Calculations on Fe2 Si1 Zn1 in P4/mmm, No. 123 with DFT (r2SCAN) yield a total magnetic moment per atom of 1.0 Bohr magnetons per atom.

Calculations on Pu2Ir3Rh3B4 in P6/mmm (1 + 1 superlattice) with HISS yield an electronic density of states near the Fermi level (within about 0.4 eV) of 0.260 states/eV per atom, a degree of spin polarisation around EF of 45.82 % and a largest local magnetic moment (spin contribution) of 5.178 μB.

With DFT (r2SCAN), we obtain for Ca1 La1 Se1 Te1 in P4mm, No. 99 (2:2 superlattice) an electronic density of states near the Fermi level (within about 0.4 eV) of 0.396 states/eV per atom.

With RPA@r²SCAN, we obtain for Al1 Cu2 Ga1 O4 in P3̄m1, No. 164 (1:1 superlattice) an enthalpy of formation of -2.0 eV atom⁻¹.

Calculations on a two-dimensional structure of Ga1 In1 S1 Se2 with r²SCAN+D3(BJ) yield an a-axis length of 3.877 angstrom, an avg. NN distance rNN of 2.425 angstrom and a thickness between the outermost atoms of 6.270 angstrom.

With DFT (r2SCAN), we obtain for LiYbAg2P2 in P-3m1 (remark: doubtful: the average over energy may be far from the value at the Fermi level itself, and can even change the other way) an electronic density of states near the Fermi level (within about 0.4 eV) of 1.797 states/eV per atom.

Measurements on Fe0.5Ni0.5 (alloy, Fm-3m) find a saturation moment per atom of 1.56 μB (single crystal, 300 K, disordered, volume magnetization). With HISS, we obtain for L10 NiFe in P4/mmm, No. 123 a total magnetic moment per atom of 1.9 Bohr magnetons per atom.

Calculations on Pb2CdSnSe2S2 in Pm (3 + 3 superlattice) with MACE-MPA-0 (machine-learned potential) yield an atomic volume of 26 A^3/atom.

With MS-B86bl, we obtain for Au4 Pd1 Sr1 in P6̄m2, No. 187 (remark: doubtful: it includes the strain energy of another functional's geometry) an enthalpy of formation of -0.5 eV atom⁻¹.

With DFT (PBEsol), we obtain for Cu2InAlS2Se2 in P1 an atomic volume of 21 A^3/atom.

With DFT (r2SCAN), we obtain for Au1 Ni2 Y2 in Cmmm, No. 65 an atomic volume of 19 A^3/atom.

In the lab, MoAl5 (P6322) shows a volume of 15.43 Å³/atom (diffraction). With BLYP, we obtain for MoAl5 in P6322 an atomic volume of 16 A^3/atom.

Calculations on Ge1 Nb1 Pt1 in Pnma, No. 62 with PET-OMat-S (machine-learned potential) yield an atomic volume of 16 A^3/atom.

Calculations on Cs1 P1 Zn1 in P6₃/mmc, No. 194 with SCAN+rVV10 yield an electron band mass of 0.36 m_0.

Calculations on Ag2 Ba1 Ga1 in R3̄m, No. 166 with mBEEF yield an electronic density of states near the Fermi level (within about 0.4 eV) of 0.505 states/eV per atom.

Calculations on Al1 Fe1 Mn2 in P4/mmm, No. 123 with hybrid DFT (HSE06) (remark: doubtful: it includes the strain energy of another functional's geometry) yield an enthalpy of formation of 0.3 eV atom⁻¹.

Calculations on Cu1 In1 S1 Se1 in Pmm2, No. 25 (1:1 superlattice) with DFT (r2SCAN) yield a Hill shear modulus of 25.01 GPa, an aggregate Young's modulus Y (VRH) of 66.78 GPa, a Hill-averaged Poisson ratio of 0.335, a longitudinal wave speed cL in a polycrystal of 4.380 km s⁻¹, a transverse elastic wave velocity in the polycrystal of 2.180 km s⁻¹ and a θD from elastic constants of 256.7 K.

With DFT (r2SCAN), we obtain for Cu4 Sc1 Sn1 in F4̄3m, No. 216 an enthalpy of formation of -0.2 eV atom⁻¹.

Calculations on Ca2 Cu1 Ni3 Si2 in P3m1, No. 156 with DFT (r2SCAN) yield an electronic density of states near the Fermi level (within about 0.4 eV) of 0.472 states/eV per atom.

Calculations on Cd1 In1 Si2 Sr4 in Pmm2, No. 25 (2:2 superlattice) with DFT-LDA yield an electronic density of states near the Fermi level (within about 0.4 eV) of 0.617 states/eV per atom.

Calculations on As1 Cs2 P1 Pb2 in R3m, No. 160 (1:1 superlattice) with DFT (PBEsol) yield a mh* (harmonic average over directions) of 0.409 m_0.

With DFT (PBEsol), we obtain for Zr4Ta2BiSb in P4/mmm (1 + 1 superlattice) an atomic volume of 21 A^3/atom.

With DFT (PBEsol), we obtain for Co2 Mn1 Mo1 Ni4 in P4/mmm, No. 123 (2:2 superlattice) an enthalpy of formation of 0.0 eV atom⁻¹.

With WC, we obtain for C1 In1 Lu3 in Pm3̄m, No. 221 (remark: doubtful: the average over energy may be far from the value at the Fermi level itself, and can even change the other way) an electronic density of states near the Fermi level (within about 0.4 eV) of 0.283 states/eV per atom.

Calculations on Co1 Ge2 Ni1 Zr2 in P2₁/c, No. 14 (2:2 superlattice) with DFT (r2SCAN) yield an average distance d_avg from Co to the 4 nearest atoms of 2.427 angstrom and an average distance d_avg from Ni to the 4 nearest atoms of 2.443 angstrom.

With DFT-LDA, we obtain for ordered Ta₀.₅Nb₀.₅Co₃ in P4/mmm, No. 123 (1:1 superlattice) an electronic density of states near the Fermi level (within about 0.4 eV) of 1.150 states/eV per atom.

With DFT (r2SCAN), we obtain for MoWCoNi in P4/nmm (1 + 1 superlattice) (remark: doubtful) a mL (most magnetic element) of 0.061 μB.

Calculations on Ir2 Li1 Si1 in Fm3̄m, No. 225 with DFT-LDA yield an atomic volume of 12 A^3/atom.

With DFT (r2SCAN), we obtain for Nb2Pd3Pt3 in Pmmm (1 + 1 superlattice) a mass density of 14.65 g/cm³, an avg. NN distance rNN of 2.774 angstrom, an a-axis length of 3.920 angstrom, a b of 3.926 angstrom, a c lattice constant of 8.030 angstrom and an average distance d_avg from Pd to the 12 nearest atoms of 2.793 angstrom.

With WC, we obtain for Ge1 O1 Pt1 in Pca2₁, No. 29 (remark: doubtful: it includes the strain energy of another functional's geometry) an enthalpy of formation of -0.8 eV atom⁻¹.

With EAM (force field), we obtain for FePdNi2 in P4/mmm a Hill shear modulus of 52.29 GPa, an aggregate Young's modulus Y (VRH) of 140.2 GPa, a single-crystal elastic constant C11 of 182.2 GPa, a single-crystal elastic constant C12 of 132.3 GPa, a single-crystal elastic constant C13 of 127.1 GPa and a single-crystal elastic constant C33 of 178.8 GPa.

With DFT (r2SCAN), we obtain for BaSr3In4P4 in I4mm an electronic density of states near the Fermi level (within about 0.4 eV) of 0.245 states/eV per atom.